How well do first-principles methods describe GdPS (Pnma)?

Volume
- calculated, r²SCAN: 20.57 Å³/atom
- lab: 20.23 Å³/atom (diffraction)

Density
- calculated, r²SCAN: 5.93 g/cm³
- lab: 6.03 g/cm³ (single crystal, X-ray density, X-ray diffraction)